Formula, Space group, Theory, Mean atomic volume [Å³/atom], experiment
Ti2Nb4Ni5Ru, I4mm, DFT (PBEsol), 14, -
cubic TaN (tantalum nitride), "Pm-3m, no. 221", MS0, 12, TaN (P6/mmm): volume = 11.31 Å³/atom (diffraction)